First-principles data

At the SevenNet-l3i5 (machine-learned potential) level, 1:2 ordered perovskite barium magnesium niobium oxide (under uniaxial strain of -1.2% in the [0001] direction) shows a cell volume per atom of 14.2 Å^3/atom. In experiments on unstrained Ba3MgNb2O9 (P-3m1), the volume is 13.65 Å³/atom (diffraction). At the PET-OMAD-S (machine-learned potential) level, Cd3ZnS4 (P3m1) (+2.4% biaxial strain in the (0001) plane) shows a cell volume per atom of 24.0 Å^3/atom. At the MACE-MPA-0 (machine-learned potential) level, IrCo2Ni (Pmmm) (remark: not the ground state) shows a cell volume per atom of 12.0 Å^3/atom. According to r2SCAN+D3(BJ)-ATM, β-GaAlO3 (C2/m) has a cell volume per atom of 10.0 Å^3/atom. At the DFT-PBE level, InLiO (C2/m) shows a cell volume per atom of 18.1 Å^3/atom. According to DFT-PBEsol, HfTiN2 (P4/mmm) (-1% biaxial strain in the (100) plane) has a cell volume per atom of 10.3 Å^3/atom. At the PET-OMAD-S (machine-learned potential) level, ScBN2 (R3) shows a cell volume per atom of 11.6 Å^3/atom. At the DFT-PBEsol level, B20 nickel monosilicide shows a cell volume per atom of 11.2 Å^3/atom. In the lab, NiSi (Pnma) shows a volume of 12.15 Å³/atom (diffraction). At the GFN1-xTB (tight binding) level, Al8P3As5 (Pm) (under uniaxial strain of -3.6% in the [001] direction) shows a cell volume per atom of 21.1 Å^3/atom. At the PET-OMAD-S (machine-learned potential) level, MgNiH2 (P4/mmm) (under biaxial strain of +1% in the (001) plane) shows a cell volume per atom of 8.4 Å^3/atom. At the DFT-PBE level, InGaO3 (R-3) (-0.8% uniaxial strain along [1-100]) shows a cell volume per atom of 11.5 Å^3/atom. In the lab, unstrained InGaO3 (P63/mmc) shows a volume of 11.42 Å³/atom (diffraction). At the SevenNet-0 (machine-learned potential) level, Tb3Al (Pm-3m) (+2% uniaxial strain along [111]) shows a cell volume per atom of 27.3 Å^3/atom.